Computed values

DFT (r2SCAN) run on Ge2Si11C (space group Imm2), at 3 GPa finished: average DOS within approximately ±0.4 eV of the Fermi level = 0.042 states/eV per atom
DFT (r2SCAN) run on wurtzite ZnS (space group P63mc) finished: volume per atom = 20 Å3/atom [lab value: volume 19.81 Å³/atom (diffraction)]
DFT-PBEsol run on RbCrS2O8 (space group P-3), strained +1.2% in shear between [0001] and [1-100] (remark: doubtful) finished: electron effective mass m* = 6.44 m₀
DFT (r2SCAN) run on Pd3Tl2SeS (space group R3m) finished: compression modulus = 58 GPa
HSE03 run on Cu3AuIn5Sn3 (space group Cm) finished: calculated electronic band gap = 0.0 eV
GW (G0W0 from PBE) run on ordered AlP0.5As0.5 (space group P-4m2) finished: calculated minimum direct energy gap = 2.101 eV
PBE0 run on MgSnS3 (space group R-3) finished: calculated electronic band gap = 3.1 eV
RPA@r2SCAN run on PbHSeBr (space group P63mc) finished: E_form = -0.5 eV atom⁻¹